Simulation summary

Y4PSe3 (Pm-3m)
functional: WC
density of states N(E) averaged over approximately EF ± 0.2 eV: 0.400 states/eV per atom

fcc gold
functional: EAM (force field)
longitudinal sound velocity vl (polycrystalline): 3.376 km/s
transverse acoustic velocity vT in polycrystalline form: 1.256 km/s
elastic-constant Debye temperature TD: 165.5 K
experiment: longitudinal speed of sound = 3240 m/s (293 K, hard drawn), transverse speed of sound = 1.2 km/s (polycrystal, 295 K), Debye temperature = 165 K (low-temperature value)